Simulation summary

DFT-r2SCAN run on vacancy-ordered double perovskite Rb2PdI6 finished: volume = 40 Å³ per atom; vs experimental value: volume = 38.87 Å³/atom (diffraction)
DFT-r2SCAN run on rhombohedral Hf3ZrOs5Sn (space group R-3m) finished: density = 16.50 g/cm³, energy above competing phases = 10 meV/atom, cohesive energy = 7.45 eV/atom
r2SCANh run on tetragonal RbCaSb (space group P4/nmm) finished: magnetic moment = 0.0 μB per atom
r2SCAN+D4 run on γ-CuI (space group F-43m) finished: calculated band gap = 1.7 eV; vs experimental value: band gap = 3.1 eV (γ, direct)
r2SCAN+U run on triclinic Li5Cr7Mo4O19 (space group P1) finished: magnetic moment = 0.0 μB per atom
DFT-r2SCAN run on tetragonal Y2Pt2AuPb2 (space group P-4m2) finished: volume = 23 Å³ per atom
DFT-PBE run on Cu3Au-type MnPd3 finished: formation energy = -0.2 eV per atom
DFT-r2SCAN run on FeIr4Al3 (space group Im-3m) finished: volume = 13 Å³ per atom
DFT-r2SCAN run on tetragonal Cs2NaCuH6 (space group I4/mmm) finished: formation energy = -0.1 eV per atom
r2SCAN+rVV10 run on PtBrCl (space group Cm) finished: volume = 25 Å³ per atom
DFT-PBE run on orthorhombic Ca2Ni3B6 (space group Cmmm) finished: shear modulus = 115 GPa, Young's modulus = 276 GPa
DFT-r2SCAN run on Rb2MnAs2 (space group Ibam) (remark: the magnetic order is undecided) finished: magnetic moment = 0.6 μB per atom
DFT-PBE run on LuRuB2 (space group Pnma) finished: magnetic moment = 0.0 μB per atom
DFT-r2SCAN run on cubic GaN finished: volume = 11 Å³ per atom; vs experimental value: GaN (P63mc): volume = 11.52 Å³/atom (diffraction)
DFT-r2SCAN run on rhombohedral NiGeTeO6 (space group R3) finished: density = 6.16 g/cm³, energy above competing phases = 133 meV/atom, cohesive energy = 4.31 eV/atom
r2SCAN, Reuss's bound at 300 K run on tetragonal TaBO4 (space group I4_1/amd) finished: Reuss bulk modulus at 300 K by r2SCAN = 284 GPa